| Formula | Symmetry | Case | Functional | Calculated band gap E_g [eV] | expt. |
|---|---|---|---|---|---|
| InSb (indium antimonide) | - | (110) slab, about 11 Å thick, with P for the outermost Sb | PBE0@PBE | 1.44 | - |
| (100)-oriented In2GaSb2As surface | #44 | 8.8 Å film | r2SCAN+D4 | 1.04 | - |
| PbSb2Te4 | #166 | 2D sheet, 1 layer | HSE06 | 1.17 | - |
| GaS (gallium sulfide) | #166 | 2D sheet, 3 layers | HSE06@PBE | 2.74 | GaS (3-layer polytype, R-3m): band gap = 2.55 eV (film, room-temperature photoluminescence) |
| PtSSe | P21/m | sheet, 1 layer | r2SCAN | 1.72 | - |
| CdHgZnTe3 (cadmium mercury zinc telluride) | #44 | (010) surface plane, 4.6 Å film | PBE | 1.54 | - |
| tetradymite-type Sb2SeTe2 | R-3m | sheet, 1 layer | PBE+D3(BJ) | 0.66 | bulk Sb2SeTe2 (R-3m): band gap = 0.34 eV (296 K, optical transmission) |
| (001)-oriented InTaS2Se2 surface | #14 | 6.3 Å film | PBEsol | 0.83 | - |
| HfMoN2 (hafnium molybdenum nitride) | #187 | (11-20) surface plane, 7.2 Å film | PW91 | 0.00 | - |
| (10-11)-oriented intermetallic AuInSn surface | #166 | 8.0 Å film | PBE | 0.00 | - |
| AuCuSb | Pmm2 | (010) surface, 6.3 Å film | WC | 0.00 | - |
| Ta2O5 (tantalum oxide) | #59 | (010) surface plane, 13.1 Å film | HSE06@PBE | 2.85 | bulk Ta2O5 (phase not stated): band gap = 4.2 eV (300 K) |